DFT results

1. Heusler TiCo2Al in Fm-3m: DFT (PBEsol) cell volume per atom 12.0 Å3/atom
2. Cu4ZnCdGe2S2Se6 in Cm, at a pressure of 4.5 GPa: r2SCAN meta-GGA cell volume per atom 20.4 Å3/atom
3. Ba2AgLiTe2F2 in P-4m2: r2SCAN meta-GGA cell volume per atom 24.9 Å3/atom
4. Cd2Zn3S2Te3 in R3m, (0001)-plane biaxial strain: -2%: PET-OMat-S+D3(BJ) (machine-learned potential) cell volume per atom 26.3 Å3/atom
5. Al2GaP3 in Immm: DFT (PBEsol) cell volume per atom 16.2 Å3/atom
6. fcc Fe: DFT-LDA cell volume per atom 9.6 Å3/atom [expt.: volume 11.58 Å³/atom (diffraction)]
7. Hf2IrPtCu2Al2 in Pmmm: DFT (PBEsol) cell volume per atom 15.3 Å3/atom
8. HfMoO5 in Amm2, at a pressure of 2 GPa: r2SCAN meta-GGA cell volume per atom 13.8 Å3/atom
9. C6H8N2O3 in C2/c: HSE06+D3(BJ) cell volume per atom 9.1 Å3/atom [expt.: volume 9.15 Å³/atom (120 K, diffraction)]
10. ordered In0.5Al0.5Se in C2/c: SevenNet-l3i5 (machine-learned potential) (remark: doubtful: it relaxed to a cell whose proportions differ from the given one's by over 8%) cell volume per atom 27.7 Å3/atom
11. Fe2Ni7 in P-62m, (10-10)-plane biaxial strain: +2.4%: PET-OMat-S (machine-learned potential) cell volume per atom 11.4 Å3/atom
12. Mo3Co2NiSi3 in P3m1: r²SCAN+rVV10 cell volume per atom 14.0 Å3/atom
13. MnNi3Co3Pt in P4mm: HSE06 hybrid DFT (remark: doubtful: the cell isn't fully relaxed) cell volume per atom 12.6 Å3/atom
14. tetragonal TlSe: MACE-MPA-0 (machine-learned potential) cell volume per atom 31.1 Å3/atom [expt.: volume 28.02 Å³/atom (diffraction)]
15. TaNi2B4 in Immm, at a pressure of 3 GPa: SOGGA cell volume per atom 8.4 Å3/atom
16. CsMnBr3 in P6_3/mmc, (0001)-plane biaxial strain: -2%: PET-OMat-S (machine-learned potential) (remark: not the ground state) cell volume per atom 33.8 Å3/atom [expt.: unstrained CsMnBr3 (P63/mmc): volume 32.76 Å³/atom (diffraction)]
17. inverse Heusler Fe2CoGe, -1% uniaxial strain parallel to [001]: r2SCAN meta-GGA cell volume per atom 11.6 Å3/atom
18. BaPbTa2O6 in P4/mmm: vdW-DF3-opt1 cell volume per atom 13.4 Å3/atom
19. Zr2TaC2 in C2/c: r²SCAN+D3(BJ)-ATM cell volume per atom 14.7 Å3/atom
20. SrZrO3 in Cmcm: rigid-ion Morse (force field) cell volume per atom 14.1 Å3/atom [expt.: SrZrO3 (Pnma): volume 13.79 Å³/atom (diffraction)]
21. Li2Al in Immm: SevenNet-l3i5 (machine-learned potential) (remark: doubtful: it relaxed to a cell whose proportions differ from the given one's by over 8%) cell volume per atom 15.6 Å3/atom
22. YAsS in Pnma: DFT (PBEsol) cell volume per atom 20.0 Å3/atom
23. NiAuIn3 in P2/m: DFT (PBEsol) cell volume per atom 19.5 Å3/atom
24. Ag4Co in Ibam, -0.75% uniaxial strain parallel to [100]: DFT (PBEsol) cell volume per atom 15.8 Å3/atom